Task: estimate the WC result for TaNbBi2 (space group C2).
Answer: calculated bandgap 0.0 eV

Task: estimate the PBE0 result for WMo3Se2Te6 (space group Imm2) (+0.75% shear strain between [001] and [100]) (remark: doubtful: the k-points may have missed a band edge, or a crossing of bands).
Answer: calculated bandgap 1.7 eV

Task: estimate the HSE06 result for rock-salt CaS (space group Fm-3m) (-1.2% biaxial strain in the (111) plane).
Answer: calculated bandgap 3.4 eV
As measured, unstrained CaS (Fm-3m) has a band gap of 4.4 eV.

Q: What does PBE give for RuRh (space group C2) (at p = 4 GPa)?
A: The calculated bandgap is 0.0 eV.

Task: estimate the PBE result for LaLuO3 (space group P3m1) (+1.5% biaxial strain in the (0001) plane, other dimensions held).
Answer: calculated bandgap 4.1 eV
In experiments on unstrained LaLuO3 (perovskite, Pnma), the optical gap is 5.6 eV.

Q: What does PBE give for InGa2AlO6 (space group R3) (-1% [0001] uniaxial strain)?
A: The calculated bandgap is 2.5 eV.

Task: estimate the RPBE result for α-PbO2-type SnO2 (space group Pbcn) (+1% biaxial strain in the (010) plane).
Answer: calculated bandgap 1.3 eV
Experiment gives SnO2 (Pbcn) a band gap of 3.74 eV (film, optical transmission).

Q: What does LDA give for MgZn4O5 (space group R-3m) ((0001) biaxial strain, ε = -1%)?
A: The calculated bandgap is 1.3 eV.
When Zn0.8Mg0.2O (alloy, wurtzite, P63mc) is measured, the optical gap is 3.75 eV (film, 300 K, nominal composition, Mg fraction 0.1725 by EDX, Tauc plot of absorption).

Q: What does HSE06@PBE give for W2S3Se (space group P3m1)?
A: The calculated bandgap is 1.3 eV.

Task: estimate the HSE06@PBE result for cubic K3Sb (at p = 3 GPa).
Answer: calculated bandgap 2.4 eV
Experimentally, K3Sb (cubic, Fm-3m) has a band gap of 1.4 eV (p-type).

Task: estimate the PBEsol result for AlScInN3 (space group C2/m) (C2 ordered phase, 57% dissimilar pairs).
Answer: calculated bandgap 1.9 eV

Task: estimate the LDA result for Zr3TiSe8 (space group P-43m).
Answer: calculated bandgap 0.2 eV

Q: What does HSEsol give for Sn3SSe5 (space group P3m1) (-1.5% [0001] uniaxial strain)?
A: The calculated bandgap is 1.0 eV.
In the lab, unstrained Sn3SSe5 (alloy, P-3m1) shows an optical gap of 1.41 eV (300 K, piezoreflectance).

Task: estimate the PBE result for B2AsSb (space group P-4m2) (+1% biaxial strain in the (001) plane).
Answer: calculated bandgap 0.8 eV

Task: estimate the rev-vdW-DF2 result for TaW3S7Se (space group P3m1) (+3% biaxial strain in the (0001) plane).
Answer: calculated bandgap 0.0 eV

Q: What does PBE give for SiGeO4 (space group P1)?
A: The calculated bandgap is 4.1 eV.

Q: What does LDA give for In2MnSnTe4 (space group I-42m) ((001) biaxial strain, ε = -1.6%)?
A: The calculated bandgap is 0.0 eV.

Task: estimate the PBE0@PBE result for Ga2Ge2O7 (space group C2/c).
Answer: calculated bandgap 5.1 eV

Q: What does PBEsol+SOC give for Sr2HfSnO6 (space group P4/mmm) (at 6 GPa)?
A: The calculated bandgap is 3.1 eV.

Task: estimate the HSE06@PBE result for HfSSe (space group C2/m) (+1.5% shear deformation between [010] and [001]).
Answer: calculated bandgap 1.2 eV

Q: What does HSE06@PBE give for CdI2-type SnSe2 (+1% [11-20] uniaxial strain)?
A: The calculated bandgap is 0.8 eV.
In experiments on unstrained SnSe2 (1T layered hexagonal (trigonal), P-3m1), the band gap is 1.0 eV (optical absorption).

Task: estimate the GLLB-SC result for cuprite (Cu2O).
Answer: calculated bandgap 1.0 eV
Experiment gives it a band gap of 2.17 eV (yellow series).

Q: What does r²SCAN give for HfTi3 (space group Imm2) (+1.2% [100] uniaxial strain)?
A: The calculated bandgap is 0.0 eV.

Task: estimate the PBEsol result for WRe2 (space group Fmmm).
Answer: calculated bandgap 0.0 eV

Q: What does HSE06@PBE give for ice VIII (H2O)?
A: The calculated bandgap is 7.2 eV.
When H2O (ice, P63/mmc) is measured, the optical gap is 7.4 eV (ultraviolet absorption edge).

Task: estimate the rev-vdW-DF2 result for Bi2S2Te (space group I41md).
Answer: calculated bandgap 0.9 eV

Q: What does HSE06+D3(BJ) give for KCuO (space group I4/mmm)?
A: The calculated bandgap is 3.0 eV.

Q: What does PBEsol give for TaGe (space group F-43m) (at 4 GPa)?
A: The calculated bandgap is 0.0 eV.

Q: What does PBE+D3(BJ)+SOC give for CuPt-ordered Ga2PAs (space group R3m)?
A: The calculated bandgap is 0.4 eV.
As measured, Ga2PAs (alloy, F-43m) has a band gap of 2.0 eV (300 K).

Task: estimate the PBEsol result for rock-salt NaF (space group Fm-3m) ((001) biaxial strain, ε = -1%).
Answer: calculated bandgap 6.5 eV
In the lab, unstrained NaF (NaCl structure, Fm-3m) shows a band gap of 11.6 eV.

Q: What does LAK give for Nb3CN2 (space group Immm)?
A: The calculated bandgap is 0.0 eV.

Q: What does HSE06 give for Li4ZrCO6 (space group C2) (at p = 16 GPa)?
A: The calculated bandgap is 6.1 eV.